First-principles data

* BaAl4 (I4/mmm): RPBE mean atomic volume 24.0 Å^3/atom
* NaSbTe2 (R-3m): DFT (PBEsol) mean atomic volume 30.9 Å^3/atom
* SnSi5C6 (Cm), -3% biaxial strain in the (001) plane: GFN1-xTB (tight binding) mean atomic volume 11.0 Å^3/atom
* Y2InGaO6 (R3): DFT (LDA) mean atomic volume 12.4 Å^3/atom
* Na2YBiSb (P4/nmm): DFT (PBEsol) mean atomic volume 28.6 Å^3/atom
* FeS (Fm-3m): PET-OMat-S (machine-learned potential) (remark: not the ground state) mean atomic volume 14.5 Å^3/atom; vs experiment: FeS (P-62c): volume 15.08 Å³/atom (294 K, diffraction)
* NbSnSe2Te2 (P2/m), -3% biaxial strain in the (001) plane: rev-vdW-DF2 mean atomic volume 27.3 Å^3/atom
* Li2CdSnSe4 (I-42m): PET-OMat-S (machine-learned potential) mean atomic volume 26.9 Å^3/atom; vs experiment: Li2CdSnSe4 (Pna21): volume 25.80 Å³/atom (293 K, diffraction)
* CsCl-type SiRu (Pm-3m): DFT (PBEsol) mean atomic volume 12.3 Å^3/atom
* GeSi7 (R3m): GFN1-xTB (tight binding) mean atomic volume 22.2 Å^3/atom
* Cd3Hg2S3Se2 (R3m), ε_biax = -0.5% in the (0001) plane: PET-MAD-S 1.6+D3(BJ) (machine-learned potential) mean atomic volume 26.5 Å^3/atom
* Zn2SnGeO6 (R3), pressurized to 4 GPa: MACE-MPA-0 (machine-learned potential) mean atomic volume 10.8 Å^3/atom